DFT results

Crystal & Space group & Functional & Calculated band gap Eg [eV] & lab value \\
\hline
TaIn3Se4 & I-43m & B3LYP & 3.03 & - \\
Bi6PbO12 & P-1 & HSE06 & 1.42 & - \\
BiCaO3 & R3 & HSE06 & 1.75 & - \\
Al2SrC2 & P-3m1 & r²SCAN & 0.71 & - \\
WSrON2 & Pc & r2SCANh & 1.98 & - \\
Ga4BeNiNa2As3 & R3m & GGA-PBEsol & 0.00 & - \\
MgGe4Se5 & R-3m & HSE06 & 0.54 & - \\
Al2ZnSiN4 & P-42m & r²SCAN & 3.50 & - \\
La2Si2O & Pmmn & r²SCAN & 0.00 & - \\
W2HfO8 & Pma2 & HSE06 & 1.83 & - \\
InLa3Po6 & Cmc21 & r²SCAN & 0.85 & - \\
AuSi2P3 & P3m1 & HSEsol & 0.00 & - \\
SnP2O7 & P63/m & an optimally tuned hybrid with spin-orbit coupling & 8.42 & - \\
Ti7ScNaO16 & Pmm2 & B3LYP & 4.80 & - \\
PdBe5Te6 & P42/mmc & HSE06 & 1.33 & - \\
ordered Mg0.375Zn0.625O & Pmn21 & HSE06 & 2.86 & - \\
GaMn3Ba2GeAs3 & P1 & r²SCAN & 0.00 & - \\
ZrCuSiAs-type LaMnAsO & P4/nmm & HSE06 & 1.74 & band gap = 1.07 eV (tetragonal, ceramic, DC resistivity) \\
InN & Pa-3 & HSE06 & 0.00 & InN (phase not stated): band gap = 0.7 eV (298 K, low doping, approximate) \\
CrY2O5 & Pnma & HSE06 & 2.95 & - \\
InLiSi & F-43m & G0W0 with spin-orbit coupling & 0.57 & - \\
HgAl2SiAs4 & I-4 & r2SCAN+rVV10 & 1.12 & - \\
Mg2CdAs2 & P3m1 & HSE06 & 1.00 & - \\
VCuLi2S4 & I-42m & HSE06 & 1.32 & - \\
Te8S & C2 & HSE06 & 1.24 & - \\
RhB & P63/mmc & HSE06 & 0.00 & - \\
Sn8Ge & P1 & HSE06 & 0.81 & - \\
Ga2GeSe & I-42d & G0W0 with spin-orbit coupling & 1.05 & - \\
chalcopyrite FeAgSe2 & I-42d & HSE06 & 1.69 & band gap = 0.23 eV (chalcopyrite) \\
Zn2CuTlO4 & I-42m & r²SCAN & 0.00 & - \\
LaSr3P3 & R3c & DD-RSH-CAM with spin-orbit coupling & 1.57 & - \\
BaSbO3 & R-3 & DD-r2SCANH with spin-orbit coupling & 1.88 & BaSbO3 (breathing-distorted cubic perovskite, Fm-3m): smallest direct gap = 2.54 eV (powder, 300 K, diffuse reflectance spectroscopy) \\